Computed values

When monoclinic HgZn3S2Se2 (Pm) (+1% [100] uniaxial strain) is calculated with SOGGA, the average volume per atom is 22.1 Å³ per atom.

When AlB2-type vanadium diboride is calculated with SevenNet-l3i5 (machine-learned potential), the average volume per atom is 7.9 Å³ per atom. When it is measured, the volume is 7.82 Å³/atom (diffraction).